DFT results

formula  space group  functional  remark  net moment [μB/atom]  observed
Al2BeN4Si  I-42m, No. 121  r2SCAN meta-GGA  -  0.00  -
AlB2Fe2  Pbam, No. 55  r2SCAN meta-GGA  -  0.60  AlB2Fe2 (Cmmm): net moment 0.48 μB/atom (at 2 K, by magnetometry, on a single crystal)
Bi5CsTi3  P6/mmm, No. 191  r2SCAN meta-GGA  -  0.00  -
MgMo2O4  Fd-3m, No. 227  r²SCAN+U  -  0.00  -
CoCsH3K  C2/m, No. 12  r2SCAN meta-GGA  -  0.00  -
N2ThTi6  P-42_1m, No. 113  r2SCAN meta-GGA  -  0.00  -
CrMoO6Ti  P4_2nm, No. 102  r²SCANh  -  0.44  -
F4Rh3  P-3, No. 147  r2SCAN meta-GGA  the magnetic order is undecided  0.08  -
AlHoTi2  P-1, No. 2  r2SCAN meta-GGA  4f moments left out  0.01  -
Mn3MoN4  P6_3/mmc, No. 194  r2SCAN meta-GGA  -  0.00  -
AlB3Ga2  P-3, No. 147  r2SCAN meta-GGA  -  0.00  -
Au5BO4  P1, No. 1  r2SCAN meta-GGA  the magnetic order is undecided  0.02  -
Li2Sc4HfV2N8  P3m1  r2SCAN meta-GGA  the magnetic order is undecided  0.00  -
FeInRh2  Fm-3m, No. 225  r2SCAN meta-GGA  -  1.13  -
Ba4Mn2ScSbO10F  I41md  r2SCAN meta-GGA  -  0.00  -
CrIr2O7  P2_1, No. 4  r²SCAN+rVV10  the magnetic order is undecided  0.08  -
CrIr2Ag  P63/mmc  r2SCAN meta-GGA  -  0.00  -
Fe2IrNi2  C2/m, No. 12  r2SCAN meta-GGA  -  1.65  -
MgP2Sn2  R-3m, No. 166  r²SCAN+rVV10  -  0.00  -
CuNa2P  Cmcm, No. 63  r²SCAN+rVV10  -  0.00  -
FMn2N  I4_1/amd, No. 141  r2SCAN meta-GGA  -  0.00  -
SnRu2Se4  Pnma  r²SCAN+rVV10  -  0.00  -
Ge2VZr  Pbam, No. 55  r2SCAN meta-GGA  the magnetic order is undecided  0.00  -
IrO6W  R-3, No. 148  r2SCAN meta-GGA  -  0.00  -